DFT results

| Crystal | Space group | Method | Result | expt. |
|---|---|---|---|---|
| Cl2Cu3O8PbV2 | Ibam | r2SCAN+U | volume 14.5 Å³/atom | volume 14.53 Å³/atom (diffraction) |
| Au10Pd2Sr | Fmmm | DFT-r2SCAN | theoretical band gap with spin-orbit coupling 0.00 eV | - |
| In2Ga7 | P-31m | DFT-r2SCAN | mean Bader charge (In) 0.19 e; mean Bader charge (Ga) -0.06 e | - |
| B12SrY | P4/mmm | DFT-r2SCAN | states at the Fermi level 0.070 per eV per atom | - |
| FeLa4OS6 | P63mc | DFT-r2SCAN | mean electron effective mass 6.40 m_e | - |
| CrS6Sc3 | R-3 | DFT-r2SCAN | elastic constant (C11) 134 GPa; elastic constant (C12) 39.4 GPa; elastic constant (C13) 42.1 GPa; elastic constant (C33) 118 GPa; elastic constant (C44) 47.5 GPa; elastic constant (C14) -1.4 GPa | - |
| Cr5FrSe8 | C2/m | DFT-HSE06 | theoretical band gap 0.89 eV | - |
| Mg4N8Nb3Ti | R-3m | DFT-r2SCAN | formation energy -1.31 eV/atom | - |
| IrPd3Ge4 | Pm | DFT-r2SCAN | elastic constant (C46) -4.5 GPa | - |
| CaFeO7P2 | P21/c | r2SCAN+U shifted to the HSE06 gap | onset of direct absorption at 1 per μm 5.74 eV; theoretical onset above band gap 1.62 eV; onset of direct absorption at 10 per μm 7.27 eV; direct absorption at 589 nm 0.00 per μm; efficiency of an ideal solar cell 0.5 μm thick by direct absorption 0.0 % | - |
| Cu2LaSc | P4/mmm | DFT-r2SCAN | nearest neighbours (Sc–Cu) 2.76 Å; nearest neighbours (La–Cu) 3.22 Å | - |
| CsO12Te2V3 | P63 | DFT-r2SCAN | gap slope with pressure -6.2 meV/GPa; theoretical gap slope with log volume 0.27 eV; theoretical least direct gap slope with log volume 0.15 eV; hydrostatic bulk modulus 44.4 GPa | - |
| BaFePr2S5 | I4/mcm | DFT-r2SCAN | mean Bader charge (Ba) 1.53 e; mean Bader charge (Pr) 1.93 e; mean Bader charge (Fe) 1.04 e; mean Bader charge (S) -1.29 e | - |
| C12H8N2O7S | Cc | r2SCAN+rVV10 | formation energy -0.20 eV/atom | - |
| MoPtRh | I4mm | DFT-r2SCAN | reflectance (450 nm) 67 %; reflectance (550 nm) 70 %; reflectance (633 nm) 70 %; reflectance (650 nm) 71 % | - |
| Cr2Li3O6Ti | P-1 | DFT-HSE06 | theoretical least direct gap 2.24 eV | - |